Calculations on Ni2NdCa (P3m1) with r2SCAN, with faces that a learned potential relaxed and DFT didn't yield a 5 nm particle formation energy from slabs optimized with a machine learning potential rather than DFT of -0.024 eV atom⁻¹.
With DFT (r2SCAN), we obtain for TlSbO2 (Cc) a formation energy from the elements of -1.09 eV atom⁻¹.
Calculations on CsCl-type LaZn (Pm-3m) with DFT (PBE) yield a volume per atom of 26.6 Å^3/atom. When it is measured, the volume is 26.37 Å³/atom (diffraction).
With DFT (r2SCAN), we obtain for IrSe2 (iridium diselenide) (C2/m) a magnetic moment per atom of 0.00 μB per atom.
With DFT (r2SCAN), we obtain for the (0001) face of PdAcGe (P6_3/mmc) a surface energy per unit area of 1.28 J/m2.
Calculations on Pa9Lu (P4/nmm) with DFT (PBEsol) yield a density of 15.67 g/cc and a total DOS at the Fermi energy of 2.40 per eV per atom.
Calculations on SmRu2 (Fd-3m) with DFT (r2SCAN) (remark: 4f moments left out; the magnetic order is undecided) yield a highest magnetic moment on any atom of 0.22 Bohr magnetons, a magnetization of 0.08 T, an unsigned degree of spin polarisation at EF of 44 % and a FM stabilisation energy against the most favourable competing order of 4 meV per magnetic atom.
Calculations on the (010) surface of NdMg2Ni (Cmcm) with RPBE (remark: on (010), nearest to Mg and Ni) yield a DFT-RPBE N2 dissociation barrier starting from the gas-phase molecule of 0.21 eV, a RPBE activation energy for N2* dissociation of 0.62 eV, a RPBE transition-state energy for N2 dissociation of 0.21 eV and a dissociative chemisorption energy of N2 with fragments on neighbouring sites at the RPBE level of -1.31 eV.